When Al<sub>3</sub>P<sub>2</sub>As (No. 44) is calculated with DFT-PBEsol, the softest optical mode frequency at q = 0 (negative if unstable) is 105.9 cm⁻¹, the average high-frequency dielectric constant is 8.721 and the directionally averaged long-wavelength refractive index is 2.953.
When Rb<sub>2</sub>AgSbCl<sub>6</sub> (No. 225) (+2.4% equibiaxial strain in (111)) is calculated with r2SCAN+D3(BJ), the conduction-band effective mass is 0.37 mₑ.
When Ga<sub>3</sub>PAs<sub>2</sub> (No. 44) (in the In<sub>3</sub>PAs<sub>2</sub> lattice) is calculated with PET-MAD-S 1.6 (machine-learned potential), the isotropic shear modulus μ (Hill approximation) is 32.09 GPa, the Young's modulus E in the Hill approximation is 67.02 GPa, the Poisson's ratio (Hill) is 0.044, the v<sub>L</sub> (polycrystal) is 4.139 km s⁻¹, the transverse acoustic velocity v<sub>T</sub> in polycrystalline form is 2.858 km s⁻¹ and the Debye temperature from elastic wave velocities is 306.8 K.
We ran MACE-MPA-0 (machine-learned potential) on NaLaS2 (R-3m) (remark: without LO-TO splitting) and found that its ω<sub>max</sub>(Γ) is 233 cm⁻¹.
We ran DFT (LDA) on ScGaAlInO6 (R3) (-0.75% uniaxial strain along [0001]) and found that its V/N is 10 Å³ per atom.
When PdNi<sub>3</sub>Si<sub>4</sub> (No. 6) is calculated with PET-OMat-S (machine-learned potential), the formation enthalpy is -0.5 eV per atom.
When MgZnSSe (No. 156) is calculated with PBEsol0, the calculated direct gap E<sub>g</sub>,dir is 3.658 eV.
We ran PBE+D3 on HgBa2Ca2Cu3O8 (P4/mmm) (+1% biaxial strain in the (001) plane, other dimensions held) (remark: doubtful: the average over energy may be far from the value at the Fermi level itself, and can even change the other way) and found that its density of states within about 0.4 eV of the Fermi energy is 0.150 states/eV per atom.
When Hf4SO7 (P1) (+2% uniaxial strain along [010], other dimensions held) is calculated with DFT (LDA), the mean nearest-neighbor separation is 2.098 angstrom, the smallest first-neighbour distance of hafnium is 2.002 angstrom and the longest Hf–X distance (X = first-shell neighbor) is 2.437 angstrom.
When Nb<sub>2</sub>Si<sub>3</sub>C<sub>5</sub> (No. 156) is calculated with DFT (LDA), the density of states within about 0.2 eV of the Fermi energy is 0.404 states/eV per atom.
We ran PET-OMat-S (machine-learned potential) on LiNbO<sub>3</sub> (No. 12) (ε_[010] = +1.6%, uniaxial) and found that its V/N is 13 Å³ per atom. When unstrained LiNbO3 (R3c) is measured, the volume is 10.62 Å³/atom (293 K, diffraction).
We ran DFT-PBEsol on Fe<sub>3</sub>Co<sub>4</sub>Ni<sub>5</sub> (No. 25) ([001]–[010] shear strain: +5.4%) and found that its density of states within about 0.4 eV of the Fermi energy is 0.895 states/eV per atom, its spin polarisation near the Fermi level is -45.16 %, its largest on-site spin moment is 2.731 μ_B, its strain energy E<sub>s</sub> is 14.53 meV atom⁻¹ and its shear stress τ is 8.288 GPa.
We ran DFT-PBEsol on TiCo (No. 221) (remark: not the ground state) and found that its V/N is 13 Å³ per atom.
We ran DFT-PBEsol on SnGe<sub>9</sub> (No. 44) and found that its density of states within about 0.2 eV of the Fermi energy is 0.032 states/eV per atom.
We ran DFT-PBEsol on Mg<sub>3</sub>Pd<sub>3</sub>As<sub>4</sub> (No. 215) (remark: doubtful) and found that its density of states within about 0.2 eV of the Fermi energy is 0.536 states/eV per atom.
We ran DFT-PBEsol on BaIn<sub>2</sub>Si<sub>2</sub>O<sub>8</sub> (No. 147) and found that its mass density is 4.199 g/cm^3, its mean nearest-neighbor separation is 1.767 angstrom, its a-axis lattice constant is 5.477 angstrom, its unit-cell edge length c is 8.389 angstrom and its average distance from the In site to its 4 nearest neighbors is 2.032 angstrom.
We ran DFT-PBEsol on Si<sub>2</sub>GeO<sub>6</sub> (No. 21) (remark: doubtful) and found that its harmonic mean of the directional hole effective masses is 2.992 mₑ.
When InGaSb<sub>2</sub> (No. 156) is calculated with DFT-PBE (remark: doubtful), the isotropic shear modulus μ (Hill approximation) is 22.17 GPa, the Young's modulus E in the Hill approximation is 55.99 GPa, the stiffness matrix element C11 is 70.96 GPa, the stiffness matrix element C12 is 25.99 GPa, the stiffness matrix element C13 is 18.55 GPa and the stiffness matrix element C33 is 85.76 GPa.
We ran DFT-PBE on nitratine (NaNO<sub>3</sub>) (ε_[11-20] = +1%, uniaxial) and found that its V/N is 13 Å³ per atom. Experiment gives unstrained NaNO3 (R-3c) a volume of 12.50 Å³/atom (diffraction).
We ran DFT-PBE on Sr<sub>2</sub>RuTiO<sub>6</sub> (No. 123) ((001) plane strained biaxially by +1.6%, remaining dimensions unchanged) and found that its density of states within about 0.2 eV of the Fermi energy is 0.376 states/eV per atom, its spin polarisation near the Fermi level is 19.49 %, its strain energy E<sub>s</sub> is 7.418 meV atom⁻¹ and its mean in-plane stress σ<sub>∥</sub> (positive = tensile) is 6.131 GPa.
When a sheet of Hf<sub>4</sub>ZrSe<sub>10</sub> (under an in-plane biaxial strain of +4.8%) is calculated with PET-OMAD-S (machine-learned potential), the strain energy E<sub>s</sub> is 37.51 meV atom⁻¹ and the average in-plane stress (tensile positive) is 2.919 N/m.
We ran PET-MAD-S 1.6 (machine-learned potential) on Zr<sub>3</sub>Nb<sub>3</sub>C<sub>2</sub>N<sub>4</sub> (No. 99) (+3% equibiaxial strain in (001)) and found that its strain energy E<sub>s</sub> is 33.18 meV atom⁻¹ and its mean in-plane stress σ<sub>∥</sub> (positive = tensile) is 14.69 GPa.
We ran PBE+SOC on LaIn3 (Pm-3m) (remark: doubtful) and found that its Fermi-surface average of v<sub>F</sub> is 5.666 10⁵ m/s.
When Li<sub>4</sub>Mn<sub>2</sub>O<sub>5</sub> (No. 70) is calculated with PBE+U, the largest on-site spin moment is 3.690 μ_B.